Task: estimate the GGA-PBEsol result for pyrite-type magnesium peroxide (-3% uniaxial strain along [001]).
Answer: volume 9.3 Å³/atom

Task: estimate the HSE06 hybrid DFT result for Ag2ZnSiTe4 (I-42m).
Answer: volume 30.2 Å³/atom

Q: What does SevenNet-l3i5 (machine-learned potential) give for TaFe3Ni2 (Fmm2) (remark: doubtful: it relaxed to a cell whose proportions differ from the given one's by over 8%)?
A: The volume is 12.9 Å³/atom.

Task: estimate the GGA-PBEsol result for tetragonal ordered Mg0.5Hg0.25Zn0.25Se (I-42m, No. 121) (remark: without LO-TO splitting).
Answer: top optical phonon 284 cm-1

Task: estimate the r2SCANh+SOC result for orthorhombic Ag1 Al1 S1 Se1 (I212121, No. 24).
Answer: energy of mixing from AgAlSe2 and AgAlS2 in the I-42d structure 4.765 meV/atom

Task: estimate the PET-OMAD-S (machine-learned potential) result for Mg2HgS3 (Cc).
Answer: energy of formation -1.01 eV/atom

Task: estimate the HISS result for tetragonal V2 W1 (I4/mmm, No. 139) (remark: without LO-TO splitting).
Answer: top optical phonon 277 cm-1

Q: What does r2SCAN meta-GGA give for tetragonal lithium oxide (Li2O) (P42/mnm, No. 136) (+3% biaxial strain in the (001) plane)?
A: The energy relative to the unstrained cell is 6.743 meV/atom and the mean in-plane stress, positive in tension is 4.094 GPa.

Q: What does GGA-PBEsol give for cubic zinc selenide (at 0.5 GPa) (remark: doubtful)?
A: The mean electronic relative permittivity is 7.416 and the long-wavelength refractive index (mean over directions) is 2.723.
As measured, ZnSe (F-43m) at ambient pressure has an electronic permittivity of 5.9 and a refractive index of 2.4 (at 2500 nm).

Task: estimate the WC result for BaCaMg (I4mm) (remark: doubtful: it relaxed to a cell whose proportions differ from the given one's by over 8%).
Answer: calculated band gap 0.00 eV

Q: What does HSE06 hybrid DFT give for tetragonal Ga1 Pt1 Rh2 (P4/mmm, No. 123) (remark: without LO-TO splitting)?
A: The top optical phonon is 233 cm-1.

Task: estimate the PET-OMAD-S (machine-learned potential) result for double perovskite barium zinc tungstate.
Answer: volume 13.3 Å³/atom
As measured, Ba2ZnWO6 (Fm-3m) has a volume of 13.37 Å³/atom (diffraction).